{"compound": "α-Ta (110)", "system": "11.6 Å thin film", "method": "RPBE", "computed electronic band gap [eV]": 0.0, "experiment": "bulk Ta (Im-3m): band gap 0 eV (a metal, no gap)"}
{"compound": "GaAlNP", "space_group": "P3m1", "method": "PBEsol", "softest optical mode frequency at q = 0 (negative if unstable) [cm^-1]": 65.75}
{"compound": "ordered Sn0.5Si0.5O2", "space_group": "C222_1", "system": "P(O) (site 1 of 2), 1/16 substitution", "method": "PBEsol", "length of lattice vector a [angstrom]": 7.439, "b lattice parameter [angstrom]": 7.346, "cell length c [angstrom]": 7.518, "mean nearest-neighbor distance d_NN of the dopant site [angstrom]": 2.250, "change in cell volume per atom [%]": 5.177}
{"compound": "ordered CuSe0.5Te0.5", "space_group": "Pmm2", "system": "freestanding sheet, layer count 3", "method": "revPBE+D3(BJ)", "remark": "doubtful", "E_vac − E_F [eV]": 5.1}